| Crystal | Space group | System | Functional | Mean atomic volume [A^3/atom] | lab value |
|---|---|---|---|---|---|
| Mo3TlTe3 | No. 176 | -1% biaxial strain in the (10-10) plane | SevenNet-l3i5 (machine-learned potential) | 27.0 | unstrained Mo3TlTe3 (P63/m): volume = 25.20 Å³/atom (diffraction) |
| MoPtTe4 | No. 164 | - | DFT-PBEsol | 24.7 | - |